Simulation summary

| Formula | Space group | System | Theory | Remark | Result | experiment |
|---|---|---|---|---|---|---|
| body-centered cubic Li | - | - | PET-OMat-S (machine-learned potential) | - | volume 20.2 Å³ per atom | volume 21.63 Å³/atom (293 K, diffraction) |
| ScInN2 | P4/mmm | - | PBEsol | doubtful | hole mass (harmonic mean over directions) 0.527 m_e | - |
| PtPdSi | F-43m | ε_[001] = +3%, uniaxial | LDA | - | uniaxial stress, positive in tension -0.835 GPa | - |
| YGa2 | P6/mmm | - | PBE | - | volume 21.2 Å³ per atom | volume 21.10 Å³/atom (diffraction) |
| MoS2 | - | sheet | PBE | doubtful | hole mass (harmonic mean over directions) 3.061 m_e | - |
| TlGaBi2 | P-4m2 | - | TPSS | - | mean Fermi velocity 6.363 10⁵ m/s | - |
| ZrN | P63/mmc | - | MACE-MPA-0 (machine-learned potential) | - | volume 12.6 Å³ per atom | ZrN (Fm-3m): volume 11.99 Å³/atom (diffraction) |
| CdBr2 | - | atomically thin sheet, biaxial in-plane strain ε = -0.75% | PET-OMat-S (machine-learned potential) | - | lowest optical phonon at the zone centre (negative if imaginary) 69.22 cm⁻¹ | - |
| Mg2Co | P6222 | - | MACE-MPA-0 (machine-learned potential) | - | formation energy 0.03 eV per atom | - |
| Hf2TiSnS8 | - | atomically thin sheet | WC | - | electron affinity 5.80 eV | - |
| NbTaW2 | P4/mmm | - | PBEsol | - | density 16.14 g/cm³; mean distance to the nearest neighbour 2.778 Å; lattice constant a 4.538 Å; lattice constant c 3.204 Å; mean distance from the Nb site to its 8 nearest neighbours 2.778 Å | - |
| MgZn4CdO6 | P3m1 | +1.6% biaxial strain in the (0001) plane | HSE06@PBE | - | theoretical band gap 1.92 eV | - |